Calculated properties

crystal; space group; system; functional; remark; result; experimental value
ordered BaSe1.5S0.5; P1; -; mBEEF; -; hole conductivity effective mass (directional harmonic mean) 1.306 m_e; -
Y3IrZn2; P4/mmm; -; WC; -; volume 21.0 A^3/atom; -
Pd2Co3; I4/mmm; -; r²SCAN; -; calculated bandgap 0.00 eV; -
Ca2AgCd; Fm-3m; -; r²SCAN; -; "density of states within about 0.2 eV of the Fermi energy 0.750 states/eV per atom; Fermi velocity averaged over the Fermi surface 6.379 10⁵ m/s; orientationally averaged unscreened plasma frequency 6.195 eV; ρ × λ (directional average) 10.31 10⁻¹⁶ Ω m²"; -
CsRbPdF4; Pmmm; -; r²SCAN; -; ΔH_f -2.38 eV atom⁻¹; -
RhAlCl6; C2; -; PBEsol+DMFT; -; "maximum long-time d-shell magnetic moment in the paramagnetic phase 0.054 μB; largest instantaneous d-electron local moment 1.092 μB"; -
Hg2Zn4S3Te3; P3m1; -; PBEsol; -; "stiffness matrix element C44 13.89 GPa; ν_H 0.347; polycrystalline longitudinal sound velocity 3.583 km/s; polycrystalline transverse sound velocity 1.734 km/s; Debye temperature from elastic constants 197.2 K"; -
Sr2PtH4; I4/mmm; (001) in-plane biaxial strain of -1%; LDA+SOC; without LO-TO splitting; ω_max(Γ) 2001 1/cm; -
Zn4SSeTe2; P3m1; -; PBEsol+D3(BJ); -; conduction-band effective mass 0.13 m_e; -
ordered YAl0.5Ga0.5WO6; P-3; in the unit cell of Sc2AlGaW2O12; PBEsol; without LO-TO splitting; ω_max(Γ) 903 1/cm; -
TiWC2; R3m; -; PBEsol; without LO-TO splitting; ω_max(Γ) 753 1/cm; -
NaAgIn2S2Te2; C2; -; MACE-MPA-0+D3(BJ) (machine-learned potential); -; ΔH_f -0.52 eV atom⁻¹; -
BaSbO3; R3; in the unit cell of BaBiO3; r²SCAN; without LO-TO splitting; ω_max(Γ) 662 1/cm; unstrained BaSbO3 (breathing-distorted cubic perovskite, Fm-3m): highest zone-centre phonon 672 cm⁻¹ (powder, Raman scattering)
ordered In0.2Al0.8P0.8Sb0.2; R3m; -; r²SCAN; -; calculated bandgap 0.59 eV; -
Ti2AgAl3; P2/m; -; HSE06; -; density of states within about 0.4 eV of the Fermi energy 0.320 states/eV per atom; -
HfIr2Cu; I4/mmm; in the unit cell of TaIr2Cu; HSE06; -; calculated bandgap 0.00 eV; -
ordered GaP0.2As0.2Sb0.6; R3m; (10-10) in-plane biaxial strain of -0.8%; PBEsol; without LO-TO splitting; ω_max(Γ) 344 1/cm; -
SnC; P3m1; (0001) in-plane biaxial strain of +0.8%; HSE06; -; calculated lowest direct band-gap energy E_dir 1.553 eV; -
Ca4AsTe2Cl; I4/mmm; -; BLYP; doubtful; hole conductivity effective mass (directional harmonic mean) 0.712 m_e; -
Sb4Se4TeS; P2/m; -1.5% biaxial strain in the (001) plane, other dimensions held; HSE06+D3(BJ); doubtful: the gap is so narrow that the bands may be crossed or inverted; calculated lowest direct band-gap energy E_dir 0.066 eV; -
SrMgZn; P4/nmm; -; WC; -; density of states within about 0.2 eV of the Fermi energy 0.692 states/eV per atom; -
TaRuNiAl; F-43m; -; r²SCAN+rVV10; -; Fermi velocity averaged over the Fermi surface 3.439 10⁵ m/s; -
antiperovskite Mn3HgN; -; -; PBEsol; not the ground state; "density of states within about 0.2 eV of the Fermi energy 1.120 states/eV per atom; DOS spin polarization near E_F -12.93 %; largest atomic spin magnetic moment 2.208 μB"; -
NbRuAl2; P4/mmm; -; MS0; -; volume 14.9 A^3/atom; -
Sc3OsRuAu; I4/mmm; -; r²SCAN+SOC; -; calculated bandgap 0.00 eV; -
ZnTe; P6_422; (11-20) plane strained biaxially by +2.4%, remaining dimensions unchanged; PBEsol; without LO-TO splitting; ω_max(Γ) 181 1/cm; unstrained ZnTe (zinc blende, F-43m): highest zone-centre phonon 177 cm⁻¹ (single crystal, 300 K, off-resonance Raman)
NiSe2; P-3m1; (0001) in-plane biaxial strain of -2.4%; vdW-DF-cx; -; volume 17.9 A^3/atom; unstrained NiSe2 (Pa-3): volume 17.67 Å³/atom (diffraction)
ordered InP0.75Sb0.25; R3m; in the unit cell of In4As3Sb; r²SCAN; without LO-TO splitting; ω_max(Γ) 297 1/cm; -
LaBiO2S; P3m1; -; PET-OMAD-S (machine-learned potential); -; "stiffness matrix element C44 43.94 GPa; ν_H 0.294; polycrystalline longitudinal sound velocity 4.506 km/s; polycrystalline transverse sound velocity 2.436 km/s; Debye temperature from elastic constants 304.4 K"; -
Mg2Cd2ZnTe5; R3m; -; PBEsol; -; conduction-band effective mass 0.10 m_e; -
CaThBr6; C2/m; -; PET-MAD-S 1.6+D3(BJ) (machine-learned potential); -; wavenumber of the lowest-lying optical phonon at the Brillouin zone centre (negative if imaginary) 29.51 1/cm; -
B8 AlP; -; pressurized to 2 GPa; r²SCAN; -; wavenumber of the lowest-lying optical phonon at the Brillouin zone centre (negative if imaginary) 191.8 1/cm; -